Relaxed structures from a DFT study of interstitial Ni in Cu2O (Pn-3m)

They can include metastable forms and reference structures, such as a clean host or a free molecule. Learned potentials proposed many of the starting structures, and made any amorphous part.

A periodic cell (Cu36NiO18, charge +1, net moment 1 μB), relaxed in HSE06 with forces of up to 0.19 eV/Å left:
55
Lattice="0 -4.2466 -8.4931 -8.4931 0 4.2466 -4.2466 8.4931 0" pbc="T T T"
Cu -0.009 -4.237 -8.489
O -3.195 1.096 -7.436
Cu -4.249 -2.106 -6.356
Cu -6.365 0.004 -6.364
Cu -2.153 0.027 -6.384
Cu -4.276 2.113 -6.361
Cu -6.352 4.243 -6.312
O -9.59 3.17 -5.36
O -5.311 -1.05 -5.301
O -1.097 -1.036 -5.3
O -5.34 3.122 -5.267
Cu -6.362 -2.128 -4.26
Cu -2.414 -2.037 -4.338
Cu -10.623 2.132 -4.26
Cu -8.543 4.214 -4.261
Cu -8.502 -0.015 -4.22
Cu -4.248 0.002 -4.243
Cu -6.412 2.072 -4.218
Cu -4.139 3.964 -4.14
O -7.426 -3.178 -3.21
O -3.155 1.045 -3.199
O -7.496 5.273 -3.19
O -7.476 1.036 -3.121
Cu -8.606 -2.011 -2.393
Cu -6.362 4.261 -2.159
Cu -4.247 -2.121 -2.119
Cu -6.373 -0.004 -2.081
Cu -2.1 -0.01 -2.134
Cu -4.213 2.108 -2.134
Cu -8.521 2.155 -2.11
Cu -10.638 4.276 -2.11
Cu -4.129 6.266 -1.823
O -5.241 -1.017 -1.05
O -9.571 3.225 -1.052
O -5.26 3.221 -1.119
O -5.322 7.441 -1.03
Cu -8.6 0.316 -0.101
Ni -8.488 -2.105 0.017
Cu -4.194 0.041 0.022
Cu -10.612 2.134 -0.007
Cu -2.111 2.117 0.024
Cu -6.318 2.187 -0.017
Cu -8.481 4.261 0.002
Cu -4.235 4.269 -0.017
Cu -6.378 6.388 0.024
Cu -10.318 6.29 0.101
O -7.389 1.139 1.033
O -3.147 1.084 1.126
O -11.637 5.298 1.071
O -7.419 5.306 1.07
Cu -6.383 0.01 2.074
Cu -8.457 2.143 2.127
Cu -8.485 6.361 2.122
Cu -10.582 4.234 2.155
O -9.542 3.158 3.2

A periodic cell (Cu36NiO18, charge +1, atomic moments summing to 1.1 μB), relaxed in r2SCAN:
55
Lattice="0 -4.2466 -8.4931 -8.4931 0 4.2466 -4.2466 8.4931 0" pbc="T T T"
Cu -0.004 -4.239 -8.489
O -3.203 1.101 -7.423
Cu -6.367 0.001 -6.366
Cu -2.154 0.032 -6.378
Cu -4.233 -2.111 -6.342
Cu -4.282 2.118 -6.347
Cu -6.358 4.236 -6.31
O -9.598 3.178 -5.355
O -5.318 -1.059 -5.307
O -1.103 -1.033 -5.3
O -5.35 3.121 -5.251
Cu -6.377 -2.127 -4.263
Cu -2.396 -2.044 -4.34
Cu -10.644 2.128 -4.273
Cu -8.545 4.216 -4.26
Cu -8.506 -0.039 -4.202
Cu -4.234 -0.027 -4.245
Cu -6.423 2.065 -4.211
Cu -4.136 3.967 -4.13
O -7.437 -3.17 -3.203
O -3.148 1.028 -3.202
O -7.491 5.271 -3.19
O -7.48 1.037 -3.12
Cu -8.611 -1.995 -2.385
Cu -4.2 2.115 -2.153
Cu -6.356 4.256 -2.162
Cu -4.244 -2.121 -2.122
Cu -6.376 -0.002 -2.079
Cu -2.091 -0.023 -2.134
Cu -8.528 2.146 -2.095
Cu -10.636 4.289 -2.111
Cu -4.12 6.251 -1.834
O -5.241 -1.019 -1.053
O -5.252 3.216 -1.122
O -9.573 3.241 -1.05
O -5.306 7.43 -1.034
Cu -8.606 0.314 -0.114
Ni -8.487 -2.104 0.016
Cu -4.193 0.039 0.019
Cu -10.608 2.134 -0.007
Cu -2.088 2.115 0.039
Cu -6.306 2.193 -0.023
Cu -8.495 4.293 0.002
Cu -4.229 4.292 -0.036
Cu -6.363 6.393 0.036
Cu -10.336 6.294 0.097
O -7.385 1.142 1.015
O -3.146 1.077 1.12
O -11.63 5.293 1.068
O -7.416 5.317 1.078
Cu -6.383 0.015 2.067
Cu -8.454 2.141 2.114
Cu -8.504 6.366 2.115
Cu -10.581 4.239 2.161
O -9.537 3.152 3.19
